First-principles data

Formula; Space group; Case; Method; Result; expt.
NiAsVO5; C2/c; -; PBE+U; largest spin moment on one atom 1.910 μB; -
barium manganese antimonide (BaMnSb2); I4/mmm; -0.5% biaxial strain in the (001) plane; GGA-PBE; "largest spin moment on one atom 3.771 μB; energy relative to the unstrained cell 0.367 meV/atom; mean in-plane stress, positive in tension -0.393 GPa"; BaMnSb2 (I4/mmm): ordered moment 3.95 μB (for Mn, at 4 K, by neutron diffraction, on a single crystal)
yttrium nickel carbide (Y4Ni13C4); Cmmm; -; GGA-PBE; largest spin moment on one atom 0.000 μB; -
gadolinium copper lead selenide (GdCuPbSe3); Pnma; -; PBE+U; largest spin moment on one atom 6.870 μB; -
manganese titanium chloride (MnTiCl6); -; two-dimensional structure, +2.4% biaxial strain in its plane; PBE+D2; largest spin moment on one atom 4.241 μB; -
Ba2CoSi2O7; P-421m; spins ferromagnetic; GGA-PBEsol; largest spin moment on one atom 2.542 μB; -
silver manganese hafnium fluoride (AgMnHf2F11); C2/m; -; PBE+U; largest spin moment on one atom 4.700 μB; -
barium lutetium vanadium oxide (BaLu2V2O7); Imm2; -; PBE+U; largest spin moment on one atom 1.840 μB; -